GGA-PBEsol gives Ga4N3As (P3m1) a volume of 13.7 Å³/atom. MACE-MPA-0 (machine-learned potential) predicts that Mo2 N1 (R-3m) (P = 4 GPa) has a volume of 11.7 Å³/atom. Measurements on Mo2 N1 (I41/amd) at ambient pressure find a volume of 11.76 Å³/atom (diffraction). HISS+SOC predicts that C2 F2 In1 O6 Rb5 (Pm) has a volume of 19.2 Å³/atom. vdW-DF3-opt1 predicts that Cd1 Co2 P2 (I4/mmm) (ε_biax = +1.5% in the (100) plane) has a volume of 13.4 Å³/atom. GGA-PBEsol predicts that SrAuCuGe2 (I-4m2) (+2.25% biaxial strain in the (001) plane) has a volume of 20.0 Å³/atom. PET-OMat-S (machine-learned potential) predicts that ZnHg2S3 (Cc) has a volume of 24.5 Å³/atom. optB86b-vdW gives Cr1 Nb5 (Cmmm) a volume of 16.9 Å³/atom. LDA gives GeSe (R-3m) a volume of 22.3 Å³/atom. When GeSe (Pnma) is measured, the volume is 22.91 Å³/atom (diffraction). GGA-PBEsol predicts that C2 Mo1 Zr1 (R3m) has a volume of 11.4 Å³/atom. HSE predicts that Cl1 I1 Rb1 (Cm) has a volume of 47.4 Å³/atom. r²SCAN+rVV10 predicts that Al1 Ru4 Ta1 (F-43m) has a volume of 14.9 Å³/atom. r²SCAN predicts that BaMgPd2Al2 (P-3m1) has a volume of 22.4 Å³/atom. PET-OMAD-S (machine-learned potential) gives ordered InP0.5As0.25Sb0.25 (P3m1) (ε_biax = -3% in the (0001) plane) a volume of 27.1 Å³/atom. r²SCANh predicts that As1 K1 Na2 S4 (I-42m) has a volume of 25.9 Å³/atom. WC predicts that Cd1 H6 Ru1 Sr1 (R3m) has a volume of 10.6 Å³/atom. PET-OMat-S (machine-learned potential) gives Cu1 Zn2 (P4/nmm) (ε_biax = -2.4% in the (001) plane) a volume of 13.7 Å³/atom. LAK predicts that Be3 Hg1 S2 Se2 (Pmm2) (ε_biax = +1.6% in the (001) plane) has a volume of 19.2 Å³/atom. PET-OMat-S (machine-learned potential) predicts that ordered In0.25Ga0.75P0.5Sb0.5 (P3m1) has a volume of 26.8 Å³/atom. r²SCAN+rVV10 predicts that Zn2TiSnO6 (R3) has a volume of 10.6 Å³/atom. r²SCAN predicts that BaRu2C2 (I4/mmm) has a volume of 16.4 Å³/atom. r²SCAN predicts that ordered Sn0.5Ge0.5 (P63mc) (uniaxially strained by -0.5% along [0001]) has a volume of 28.6 Å³/atom. HSE12s+SOC predicts that Cu1 Hf1 Sc2 (P4/mmm) (uniaxially strained by -1% along [001]) has a volume of 20.6 Å³/atom. r²SCAN gives Pd1 Te5 (P2/m) a volume of 29.6 Å³/atom. HISS predicts that In3 N2 P1 (P3m1) (uniaxially strained by +1% along [11-20]) has a volume of 18.1 Å³/atom.